Simulation summary

crystal, space group, method, result, experiment
Ba4Nb2O9, P-3m1, r2SCAN, D_calc 5.74 g/cm3; cohesion energy 6.22 eV atom⁻¹, -
Cs2LiCrC6N6, "Fm-3m, no. 225", r2SCAN, average volume per atom 19.5 Å³ per atom, Cs2LiCrC6N6 (P21/c): volume 19.45 Å³/atom (diffraction)
InCuY2Se4, "Cmcm, no. 63", r2SCAN+rVV10, magnetization M 0.00 Bohr magnetons per atom, -
CsLiWO4, I-4, PBE, D_calc 4.03 g/cm3; energy above the lowest-energy combination of other phases 65 meV/atom; cohesion energy 5.55 eV atom⁻¹, -
As3SeCl, "P31m, no. 157", r2SCAN+rVV10, theoretical energy band gap 1.01 eV, -
Bi2SnCs2, "Ibam, no. 72", HSE06, E_form -0.39 eV atom⁻¹, -
MoLi2O3, "C2/m, no. 12", r2SCAN+U, E_form -2.14 eV atom⁻¹, -
MnK2F6, "P-3m1, no. 164", HSE06, theoretical direct gap Eg^dir 5.67 eV, -